DFT-PBE predicts that the neutral C vacancy in 3C-SiC in F-43m (32-atom cell, Si-rich) (remark: doubtful: it includes the strain energy of another functional's geometry) has a defect formation enthalpy ΔH_f of 4.25 eV.

DFT-PBEsol predicts that a Co dopant on a Ni site in NiRu3Al4 in Im-3m (1 in 4) (remark: doubtful) has a N(E) within ~0.4 eV of E_F of 0.569 states/eV per atom.

DFT (LDA) predicts that a neutral Nb-on-Ta antisite defect in ordered Ta0.5Nb0.5N in P-6m2 (36-atom cell) has a N(E) within ~0.4 eV of E_F of 0.101 states/eV per atom.

rSCAN predicts that ordered Hf0.5Ti0.5N in P3m1 has a N(E) within ~0.4 eV of E_F of 0.357 states/eV per atom.

revPBE predicts that the (100) surface of Li2CaSiO4 in I-42m (12.6 Å film) has a VBM depth below vacuum of 6.73 eV.

DFT-PBE gives neutral H at an interstitial site in NaCl-type ScP (32-atom cell) a N(E) within ~0.4 eV of E_F of 0.148 states/eV per atom.

vdW-DF-C09 predicts that a neutral In-on-Ga antisite in Li3InGa in R3m (35-atom cell) has a N(E) within ~0.4 eV of E_F of 0.191 states/eV per atom.

PBE0 gives Se substituting for Sb in Al4P2AsSb in R3m (1 in 4) (remark: doubtful) a total magnetic moment per cell of 0.250 Bohr magnetons and a maximum atom-resolved spin moment of 0.014 Bohr magnetons.

DFT-PBEsol gives the neutral P vacancy in ThCr2Si2-type LaCo2P2 (25-atom cell, from the pure elements) a defect formation enthalpy ΔH_f of 3.35 eV.

DFT-PBEsol predicts that I substituting for Te in PdTeSe in P3m1 (25% I) has a lattice parameter a of 3.915 angstrom, a c-axis length of 4.904 angstrom, a mean dopant-site bond length (CN = 3) of 2.699 angstrom and a relative change in volume per atom of 1.578 %.

DFT (LDA) gives a two-dimensional crystal of In2SSe2 in Cm (1 layer) (remark: doubtful) a VBM depth below vacuum of 6.41 eV.

DFT-PBEsol gives the neutral In vacancy (4-fold site) in CuIn5Se8 in F-43m (28-atom cell) a N(E) within ~0.4 eV of E_F of 0.563 states/eV per atom.

DFT-PBE gives Ni2MnGa in I4/mmm a N(E) within ~0.2 eV of E_F of 0.431 states/eV per atom, an average Fermi velocity of 4.624 10⁵ m/s, a spin polarisation in the vicinity of the Fermi level of 8.81 % and a maximum atom-resolved spin moment of 3.210 Bohr magnetons. In the lab, Ni2MnGa (phase not stated) shows an ordered moment of 2.8 μB (for Mn, 100 K, polarised neutron diffraction).

PBE+D3 predicts that a two-dimensional crystal of Bi2InSbTe6 in Pm (1 layer) (remark: doubtful) has a VBM depth below vacuum of 5.20 eV.

WC gives a two-dimensional crystal of TaNbW2S8 (remark: doubtful: it includes the strain energy of another functional's geometry) an E_form of -0.99 eV per atom.

PBE+D3(BJ) predicts that beta-GaSe in P63/mmc has a volume of 24.6 A^3/atom. In the lab, it shows a volume of 24.24 Å³/atom (diffraction).

PET-OMAD-S (machine-learned potential) predicts that the (001) surface of W2MoSi6 in C222 (19.8 Å film) has a surface formation energy of 1.89 J m⁻².

MACE-MPA-0 (machine-learned potential) predicts that FeCo2Ni2 in C2/m has an E_form of -0.01 eV per atom.

SCAN predicts that Ge substituting for Al in rhombohedral LaAlO3 in R-3c (1 in 8) (remark: doubtful: it includes the strain energy of another functional's geometry) has a ΔE_sub of 6.96 eV.

DFT-PBEsol gives the (100) surface of Ba2CaB2O6 in C2/m (12.6 Å film) an average nearest-neighbor distance of 1.719 angstrom, an extent of the slab's atomic coordinates along the surface normal of 12.22 angstrom and a minimum atomic pair distance r_min of 1.355 angstrom.

DFT (LDA) gives a two-dimensional crystal of VSeTe in P-3m1 (1 layer) a DOS(E_F) of 0.688 states/eV per atom, a spin polarisation in the vicinity of the Fermi level of -2.66 % and a maximum atom-resolved spin moment of 0.553 Bohr magnetons.

DFT (LDA) predicts that a (11-20) slab of InGaAlAs3 (about 8 Å thick (on the ordered crystal's own axes), with Sb for the outermost As) has a VBM depth below vacuum of 5.14 eV.

PBE+D3(BJ) predicts that HfTiN2Br2 in Pmm2 has a lattice parameter a of 3.456 angstrom, a length of lattice vector b of 4.018 angstrom, a c-axis length of 8.448 angstrom, a density of 5.862 g/cm3, an average nearest-neighbor distance of 2.253 angstrom and an average nearest-neighbor distance around Ti (CN = 4) of 2.037 angstrom.

PET-OMat-S (machine-learned potential) gives In5NP3As in Imm2 a bulk modulus B_0 of 63 GPa.

EAM (force field) predicts that FeMo2Ni2 in C2/m (remark: not the ground state) has a Voigt–Reuss–Hill shear modulus of 65.45 GPa, a VRH-averaged elastic modulus E of 171.7 GPa, a maximum zone-centre vibrational frequency of the computational cell of 271.7 cm-1, a ΔE_mix vs. C2/m Fe3Ni2 and C2/m Mo3Ni2 of -4.310 meV atom⁻¹, a polycrystalline Poisson's ratio ν (Hill average) of 0.312 and an aggregate compressional wave velocity V_P of 5.127 km s⁻¹.

SevenNet-0 (machine-learned potential) gives Zr6CN5 in C2/m (remark: without LO-TO splitting) a top zone-centre optical mode of 539 cm-1.

DFT-PBE predicts that the (010) surface of ordered Sb2Se1.5Te1.5 in C2/m (6.2 Å film) (remark: doubtful: it includes the strain energy of another functional's geometry) has a surface formation energy of 0.38 J m⁻².

DFT-PBEsol predicts that In6As3SbP2 in P31m has a volume of 28.1 A^3/atom.

DFT-PBEsol gives ordered Hf0.25Zr0.75N in Pm-3m an E_form of -1.97 eV per atom.

SCAN gives C54-TiSi2 (remark: doubtful: it includes the strain energy of another functional's geometry) an E_form of -0.52 eV per atom. Experimentally, it has a formation enthalpy of -42.9 kcal/mol (orthorhombic).

DFT-PBE gives the (10-10) surface of alpha-AlF3 in R-3c (4.3 Å film) (remark: doubtful: it includes the strain energy of another functional's geometry) a surface formation energy of 0.58 J m⁻².

DFT-PBE predicts that a two-dimensional crystal of MoSe2 has a VBM depth below vacuum of 5.33 eV.